How well do first-principles methods describe LaRh2Ga2 (P4/nmm)?

### Lattice constant a
| source | value | notes |
|---|---|---|
| r2SCAN | 4.334 Å | calculated |
| measured | 4.342 Å | powder XRD |